Simulation summary

InB2N2P (space group I-4m2)
functional: DFT (PBEsol)
ΔEf: -0.08 eV atom⁻¹

Zn3STe2 (space group I-4m2)
functional: PET-MAD-S 1.6+D3(BJ) (machine-learned potential)
ΔEf: -0.68 eV atom⁻¹

AlB2-type HfB2, 2.5 GPa
functional: DFT (PBEsol)
density of states within about 0.2 eV of the Fermi energy: 0.098 states/eV per atom
free-carrier plasma energy averaged over all directions: 4.758 eV
ab-plane unscreened plasma frequency: 4.842 eV
ħω_p,c: 4.585 eV
direction-averaged ρλ: 21.54 10⁻¹⁶ Ω m²
ρλ perpendicular to the c-axis: 20.78 10⁻¹⁶ Ω m²

Rb2Te (space group Fm-3m), lattice fixed to that of Rb2Se
functional: DFT (LDA)
conduction-band effective mass: 0.28 m0

Cd3ZnS4 (space group P-4m2)
functional: PBEsol0
calculated band gap Eg: 2.74 eV

TaAgCo2 (space group P4/mmm), lattice fixed to that of TaRuCo2
functional: DFT (PBEsol)
total magnetic moment per atom: 0.00 Bohr magnetons per atom

Cs3LiF4 (space group Pm-3m)
functional: DFT (PBE)
calculated band gap Eg: 4.25 eV

RuAgCu2 (space group P4/mmm)
functional: DFT (PBEsol)
c-axis resistivity–mean free path product: 6.146 10⁻¹⁶ Ω m²

SiSn (space group P-6m2), biaxially strained by +0.75% in the (0001) plane
functional: DFT (PBE)
E_strain: 1.349 meV per atom
mean biaxial stress (tension positive): 0.969 GPa

MgBe2N2 (space group P-3m1), under uniaxial strain of +0.5% in the [0001] direction
functional: PET-MAD-S 1.6 (machine-learned potential)
average volume per atom: 7.6 A^3/atom
experimental value: unstrained MgBe2N2 (P-3m1): volume = 7.70 Å³/atom (diffraction)

B2 CaCd
functional: DFT (PBEsol)
Debye temperature from elastic constants: 231.4 K

Mg8Sn3Si (space group Pm-3m)
functional: DFT (r2SCAN)
remark: doubtful: it includes the strain energy of another functional's geometry
ΔE_mix vs. Fm-3m Mg2Si and Fm-3m Mg2Sn: 14.74 meV per atom